L12 LaSn₃ (Pm3̄m)
functional: PBEsol+SOC
plasma energy: 6.6 eV
root mean square Fermi speed: 0.82 ×10⁶ m/s
coupling weighted logarithmic mean phonon energy: 9.1 meV
coupling weighted root mean square phonon energy: 10 meV
lambda times mean square phonon energy: 85 meV²
phonon energy below which half of lambda lies: 8.9 meV

Ni8GeSi7 (P-1)
functional: r2SCAN meta-GGA
remark: without LO-TO splitting
highest zone-center phonon: 410 cm⁻¹

Ni6BP2 (P-62m)
functional: r2SCAN meta-GGA
plasma energy: 3.8 eV
root mean square Fermi speed: 0.51 ×10⁶ m/s
coupling weighted logarithmic mean phonon energy: 21 meV
coupling weighted root mean square phonon energy: 29 meV
lambda times mean square phonon energy: 130 meV²
phonon energy below which half of lambda lies: 22 meV

C40 TaSi2 (P6222)
functional: r2SCAN meta-GGA
vibrational free energy (50 K): 48 meV/atom
vibrational free energy (100 K): 47 meV/atom
vibrational free energy (200 K): 37 meV/atom
vibrational free energy (298 K): 17 meV/atom
vibrational free energy (600 K): -83 meV/atom
vibrational free energy (1000 K): -273 meV/atom

full-Heusler Ru₂TiGe
functional: r2SCAN meta-GGA
strongest Raman line: 248 cm-1

SrAl₂Si₂O₈ (P3̄c1)
functional: HSE06 hybrid DFT
electronic permittivity: 2.42
refractive index: 1.56
birefringence: 0.006
reflectance below the gap: 0.047
electronic polarisability: 13.6 Å³ per formula unit
experiment: SrAl2Si2O8 (C2/c): refractive index 1.5741 (at 589 nm, least principal value, immersion)

Ge(SO₄)₂ (C2/c), holes
functional: r²SCAN+SOC
remark: The holes are so heavy that they may hop rather than move in bands, which the calculation assumes
highest power factor over relaxation time (300 K): 7.6 ×10¹⁰ W/(m K² s)
highest power factor over relaxation time (600 K): 8.9 ×10¹⁰ W/(m K² s)
highest power factor over relaxation time (900 K): 9.0 ×10¹⁰ W/(m K² s)

NiAuF6 (R-3)
functional: r²SCAN+U
mean phonon frequency (Ni): 232 cm-1
mean phonon frequency (Au): 170 cm-1
mean phonon frequency (F): 302 cm-1

Ca3BiP (Pnma), holes
functional: r²SCAN+SOC
remark: The undoped crystal's own electrons and holes change the coefficient by 10 μV/K or more up to 10¹⁸ per cm³ at 900 K, and the second set's often at heavier doping and lower temperature too. Those values hang on the gap, and on giving electrons and holes the same relaxation time. r2SCAN usually makes a gap too narrow. HSE06 gives these bands a gap of 1.12 eV
Seebeck coefficient at 600 K (doping 1e+18 per cm³): 543 μV/K
Seebeck coefficient at 600 K (doping 1e+19 per cm³): 350 μV/K
Seebeck coefficient at 600 K (doping 1e+20 per cm³): 184 μV/K
Seebeck coefficient at 600 K (doping 1e+21 per cm³): 58 μV/K

CuC4ONH7Cl (C2/m), electrons
functional: HSE06+SOC
Seebeck coefficient at 600 K (doping 1e+18 per cm³): -735 μV/K
Seebeck coefficient at 600 K (doping 1e+19 per cm³): -536 μV/K
Seebeck coefficient at 600 K (doping 1e+20 per cm³): -338 μV/K
Seebeck coefficient at 600 K (doping 1e+21 per cm³): -143 μV/K

MoPt₂ (Immm)
functional: PBEsol+SOC
plasma energy: 5.6 eV
root mean square Fermi speed: 0.54 ×10⁶ m/s
states of both spins at Fermi level: 0.62 per eV per atom
electron phonon coupling lambda: 0.44
transport electron phonon coupling: 0.55
phonon energy below which half of the transport coupling lies: 17 meV

perovskite MnTiO₃
functional: r²SCAN+U
magnetic moment: 0.00 μB per atom

Ba₆Te₃Se₂S (C2/m)
functional: r²SCAN+rVV10
mean on site force constant (Ba): 63 N/m
mean on site force constant (Te): 62 N/m
mean on site force constant (Se): 55 N/m
mean on site force constant (S): 47 N/m

GeAsSe (C2/m), at 600 K
functional: r²SCAN+rVV10
median free path (heat carriers): 14 nm
median speed (heat carriers): 2.0 km/s
median lifetime (heat carriers): 7.1 ps

V3N2 (R-3c)
functional: r2SCAN meta-GGA
vibrational free energy (50 K): 73 meV/atom
vibrational free energy (100 K): 72 meV/atom
vibrational free energy (200 K): 66 meV/atom
vibrational free energy (298 K): 53 meV/atom
vibrational free energy (600 K): -21 meV/atom
vibrational free energy (1000 K): -174 meV/atom

GdPS₄ (I4₁/acd), 300 K
functional: r2SCAN meta-GGA
cubic forces at classical thermal displacements percent of harmonic: 17
four phonon percent of heat carrying phonons scattering: 7
tunnelling percent of conductivity: 14